First-principles data

rhombohedral Cr2Mo6Zr3Hf (R3m) by r²SCAN => calculated band gap 0.00 eV
tetragonal Ru2Sc3Mg (P4/mmm) by WC => calculated band gap 0.00 eV
C40 CrSi2 (P6222), -1.2% uniaxial strain along [0001] by r²SCAN (remark: without LO-TO splitting) => top optical phonon 501 cm-1; vs measured: CrSi2 (P6222): highest zone-centre phonon = 456 cm⁻¹ (the highest Raman-active mode, at 295 K, by Raman spectroscopy, on a single crystal)
trigonal WSTe (P-3m1), +2.4% biaxial strain in the (0001) plane by r²SCAN+D3(BJ) => energy relative to the unstrained cell 16.12 meV/atom, mean in-plane stress, positive in tension 4.882 GPa
orthorhombic PdSi, -3% biaxial strain in the (001) plane by r²SCAN => longest distance from Si to its first shell of neighbours 2.654 Å, strain normal to the (001) plane 3.309 %
orthorhombic Sc3GeSe2 (Immm), +3% uniaxial strain along [100] by TM => density of states within about 0.2 eV of the Fermi level 0.334 states/eV per atom, energy relative to the unstrained cell 6.352 meV/atom, uniaxial stress, positive in tension 3.491 GPa
Hf3Se2Te4 (P-3m1) by rev-vdW-DF2 => density of states within about 0.2 eV of the Fermi level 0.276 states/eV per atom
rhombohedral InBi3S6 (R3m) by HSE06+D3(BJ) => energy of formation -0.56 eV/atom